Computed values

According to PET-OMAD-S (machine-learned potential), Lu5ScAl2N in I4mm has a formation energy of -0.61 eV per atom.
At the r2SCAN level, a neutral Au vacancy (site 2 of 3) in Hf3Au5 in P4/mmm (32-atom cell, Au-rich) shows a formation energy of 1.62 eV.
According to r2SCAN, a (11-20)-oriented surface of rhombohedral Mn2AuC in R-3m (d_slab = 5.8 Å) (remark: doubtful) has a surface energy of 1.83 J/m².
According to HSE12, Mg3Y3Ag2Zn in P31m has a density of states within about 0.4 eV of the Fermi level of 0.545 states/eV per atom.
According to r2SCAN, a two-dimensional (2D) nanosheet of orthorhombic TaMoS4 in Pmma (2 monolayers) has a density of states within about 0.2 eV of the Fermi level of 0.409 states/eV per atom.
According to r2SCAN, Hf substituting for Ca in CaPtAl in P4/nmm (1 in 8) has a substitution energy of 0.75 eV.
At the r2SCAN+rVV10 level, orthorhombic Ta2RuCo2Ni3 in Amm2 shows a density of states within about 0.4 eV of the Fermi level of 0.432 states/eV per atom, a spin polarisation near the Fermi level of -55.20 %, a largest spin moment on one atom of 1.206 μB and an energy of mixing from Ta2RuCo5 and Ta2RuNi5 in the Cmmm structure of -26.77 meV/atom.
At the r2SCAN level, LaZnSi in P63/mmc shows a lattice constant a of 4.201 Å, a lattice constant c of 8.846 Å, a density of 5.707 g/cm³, a mean distance to the nearest neighbour of 2.711 Å and a shortest distance between two atoms of 2.426 Å.
At the r2SCAN level, rhombohedral In7Te10 in R32 shows a lattice constant a of 15.27 Å and a lattice constant c of 19.20 Å. Measurements on In7Te10 (R32) find a = 14.873, c = 18.91 Å (diffraction).
At the LDA level, the point defect V_Te^{0} (site 2 of 3) in monoclinic Zn8SSe4Te3 in Pm (32-atom supercell, referenced to the pure elements) (remark: doubtful: it includes the strain energy of another functional's geometry) shows a formation energy of 3.32 eV.
According to r2SCAN+D4, the point defect Sb_Te (site 5 of 6) in triclinic Mg3CdZn2Te6 in P1 (substituted fraction x = 1/24) has a net spin moment of the cell of 1 μB and a largest spin moment on one atom of 0.290 μB.
At the r2SCAN level, a neutral O interstitial in Zr3C2Si in P63/mmc (36-atom cell, from the pure elements) shows a formation energy of -3.15 eV.
According to HSE06, 21R-silicon carbide in R3m has a theoretical widest gap near the Fermi level of 2.772 eV and a theoretical gap between filled and empty levels of 2.772 eV. Experimentally, it has a band gap of 2.86 eV (21R, exciton energy gap, at 4.2 or 6 K).
At the r2SCAN level, the point defect Nb_Ti in tetragonal TiVRu in I4mm (substituted fraction x = 1/9) shows a density of states within about 0.4 eV of the Fermi level of 0.488 states/eV per atom.
According to HSE06, the (100) surface of Mg2ScZn in I4/mmm (11.3 Å film) (remark: doubtful: it includes the strain energy of another functional's geometry) has a surface energy of 1.13 J/m².
At the PBEsol level, tetragonal ordered Mg0.2Zn0.8Se in I-4 (remark: without LO-TO splitting) shows a highest zone-center phonon frequency of 285 cm⁻¹.
At the PBEsol level, cubic Mn5Cr3Co4Ge4 in P-43m (remark: doubtful) shows a density of 8.645 g/cm³, a mean distance to the nearest neighbour of 2.453 Å, a lattice constant a of 5.686 Å, a mean distance from Cr to its 8 nearest neighbours of 2.464 Å and a mean distance from Mn to its 8 nearest neighbours of 2.461 Å.
At the PBEsol level, PdAu3In in Cmcm shows a formation energy of -0.24 eV per atom.
At the PET-OMAD-S (machine-learned potential) level, the point defect Li_Au in orthorhombic NbAu2 in Cmcm (substituted fraction x = 1/24) shows a substitution energy of 0.25 eV.
At the r2SCAN level, a (100)-oriented surface of tetragonal IrCu3 in P4/nmm (d_slab = 4.0 Å) shows a mean distance to the nearest neighbour of 2.463 Å, a distance between the film's outermost nuclei of 2.565 Å and a shortest distance between two atoms of 2.442 Å.
At the PBEsol level, Cd4ZnSTe4 in R3m shows a mean electron effective mass of 0.06 electron masses.
According to r2SCAN, the point defect Si_Pt^{0} (site 2 of 3) in orthorhombic Ca2ScPt4Si3 in C222 (30-atom supercell) has a density of states within about 0.4 eV of the Fermi level of 0.490 states/eV per atom.
At the r2SCAN level, antiperovskite Sc3InN shows a density of states within about 0.4 eV of the Fermi level of 0.462 states/eV per atom.
According to r2SCAN, a (10-11)-oriented surface of rhombohedral Mn3Sb2 in R-3m (d_slab = 9.0 Å) has a density of states within about 0.2 eV of the Fermi level of 0.442 states/eV per atom, a spin polarisation near the Fermi level of -14.12 % and a largest spin moment on one atom of 4.188 μB.
According to HISS, a (100)-oriented surface of orthorhombic Pb4CdS5 in Immm (d_slab = 6.1 Å) has a theoretical band gap of 0.00 eV.
At the SOGGA level, trigonal Mg2Zn4SSe5 in P3m1 shows a formation energy of -0.79 eV per atom.
At the r2SCAN level, orthorhombic ordered GaAs0.625Sb0.375 in Pmm2 shows a lattice constant a of 4.140 Å, a lattice constant b of 8.285 Å and a lattice constant c of 11.64 Å.
According to HISS, the (100) surface of Ga3Al2P5 in Imm2 (3.9 Å film) (remark: doubtful: it includes the strain energy of another functional's geometry) has a surface energy of 0.78 J/m².
According to r2SCAN, the point defect F_i^{0} in trigonal CeTi2O6 in P-31m (27-atom supercell) has a theoretical widest gap near the Fermi level of 1.291 eV and a theoretical gap between filled and empty levels of 1.291 eV. When undoped CeTi2O6 (C2/m) is measured, the band gap is 2.7 eV.
According to PBEsol, the point defect Na_Ti (7-fold site) in monoclinic Ti3B4 in C2/m (substituted fraction x = 1/15) has a density of states within about 0.4 eV of the Fermi level of 0.425 states/eV per atom.
According to optB88-vdW, the point defect N_i^{0} in tetragonal La2Pt4GeSi3 in P-4m2 (30-atom supercell, referenced to the pure elements) (remark: doubtful: it includes the strain energy of another functional's geometry) has a formation energy of 0.55 eV.
At the PBEsol+SOC level, Ir substituting for Si in reidite (ZrSiO4) in I41/a (25% Ir) (remark: doubtful) shows a net spin moment of the cell of 0.412 μB, a largest spin moment on one atom of 0.245 μB and a largest orbital moment on one atom, in size of 0.156 μB.